CsNb6S8 (space group P-3); r²SCAN; mean atomic volume 18.9 Å³ per atom
ZnAu5Mg (space group P4/mmm); r²SCAN; mean atomic volume 17.7 Å³ per atom
Rh2PrB2C (space group I4/mmm); r²SCAN; mean atomic volume 12.8 Å³ per atom
NpBa2TlF8 (space group I-4m2); r²SCAN; mean atomic volume 18.9 Å³ per atom
PaLiBr6 (space group C2/m); r²SCAN+rVV10; mean atomic volume 31.2 Å³ per atom
Zr4Mg2Sc (space group Cmmm); r²SCAN; mean atomic volume 23.8 Å³ per atom
Rh2Na3KO6 (space group C2/m); r²SCAN; mean atomic volume 11.9 Å³ per atom
Ga2CaCl8 (space group C2/c); r²SCAN+rVV10; mean atomic volume 27.1 Å³ per atom
Co5ZnGe3 (space group P63/mcm); r²SCAN; mean atomic volume 11.8 Å³ per atom
dipotassium hexabromoosmate (space group C2/m); r²SCAN+rVV10; mean atomic volume 29.6 Å³ per atom [experiment: K2OsBr6 (Fm-3m): volume = 30.35 Å³/atom (diffraction)]
Pd2Ni3CuTe8 (space group R3m); r²SCAN; mean atomic volume 23.4 Å³ per atom
C14H12CuN8S2 (space group C2/c); r²SCAN+rVV10; mean atomic volume 10.6 Å³ per atom